DFT results

Task: estimate the r2SCAN+rVV10 result for AlTeI (P21/c).
Answer: rigidity modulus 10 GPa and Young's modulus (Y) 25 GPa

Task: estimate the r2SCAN result for La2Ni3Ge (P-6m2).
Answer: calculated band-gap energy 0.00 eV

Q: What does HSE06+D3 give for SrSb2F12 (P-4m2)?
A: The E_form is -2.69 eV/atom.

Q: What does optB86b-vdW give for AlSiTe3 (P-31m)?
A: The E_form is -0.26 eV/atom.

Q: What does r2SCAN give for AgSc2Se (Cmcm)?
A: The E_form is -1.01 eV/atom.

Task: estimate the r2SCAN+U result for bismuth iron oxide (R-3).
Answer: cell volume per atom 15.6 Å³/atom
When BiFeO3 (R3c) is measured, the volume is 12.46 Å³/atom (298 K, diffraction).

Task: estimate the r2SCAN result for Sn2NiZr6 (P-62m).
Answer: rigidity modulus 58 GPa and Young's modulus (Y) 149 GPa

Task: estimate the r2SCAN result for the (110) surface of bcc Fe (Im-3m) (remark: on (110)).
Answer: H2 dissociation barrier starting from the gas-phase molecule at the r2SCAN level 0.016 eV and DFT-r2SCAN energy of side-by-side H2 dissociation products -1.58 eV

Q: What does r2SCAN give for ThCr2Si2-type Co2SrSi2 (001) (I4/mmm) (remark: on (001), next to Si and Sr)?
A: The DFT-r2SCAN energy of side-by-side H2 dissociation products is 0.44 eV.

Q: What does r2SCAN give for the (01-11) surface of BaMgO2 (P3121)?
A: The surface energy is 1.08 J/m2.

Task: estimate the DD-r2SCANH with spin-orbit coupling result for AgCd2AlSe4 (I-42m).
Answer: offset of the lowest direct gap above the band gap computed with DD-r²SCANH 0.00 eV

Q: What does r2SCAN give for ReTaHf (112) (Imma)?
A: The surface energy is 3.09 J/m2.

Task: estimate the r2SCAN+rVV10 result for silver bismuth tungstate (C2/m).
Answer: splitting between the lowest and next conduction bands at the conduction band minimum 0.17 eV, minimum splitting between the top two valence bands near the VBM 0.02 eV, lowest hole effective mass in any crystal direction 2.95 m_0, m_h* along the heaviest direction 7.25 m_0, magnitude of the exchange splitting of the valence band edge 0.00 eV and energy separation between the highest and second-highest valence bands at the VBM k-point 0.26 eV

Task: estimate the r2SCAN result for Ruddlesden–Popper Zr2Ba3O7.
Answer: E_form -3.48 eV/atom

Task: estimate the DD-RSH-CAM with spin-orbit coupling result for La4Ca3O9 (Cc).
Answer: calculated band-gap energy 6.55 eV

Task: estimate the HSE06 result for In2AgSbTe2 (I-4m2).
Answer: cell volume per atom 34.5 Å³/atom

Q: What does r2SCAN give for Ti2CdO5 (111) (Cmcm)?
A: The surface energy is 0.91 J/m2.

Q: What does r2SCAN+rVV10 give for CuCsO (Cmcm) (remark: no self-trapped carrier was found)?
A: The stabilisation energy of the self-trapped hole relative to the delocalised hole is 0.00 eV.

Task: estimate the r2SCAN result for In3Ga5O12 (Ia-3d).
Answer: hole polaron level depth (ε_pol − E_VBM) 2.33 eV and stabilisation energy of the self-trapped hole relative to the delocalised hole 0.746 eV

Task: estimate the r2SCAN result for Ir2Rh (001) (Immm).
Answer: work function Φ 4.79 eV

Task: estimate the HSE06 result for Fe4Ta2O9 (P-1).
Answer: calculated minimum direct energy gap 2.68 eV

Task: estimate the HSE06 with spin-orbit coupling where it matters, averaged at 300 K, over all directions result for CuAlTe2 (I-42d).
Answer: avg. m_h* at the HSE06 level 0.49 m_0

Task: estimate the r2SCAN+rVV10 result for PdK2C2 (P-3m1).
Answer: E_form -0.03 eV/atom

Q: What does r2SCAN give for YWN2 (P-1)?
A: The D_calc is 10.57 g/cm3 and the cohesion energy is 6.47 eV/atom.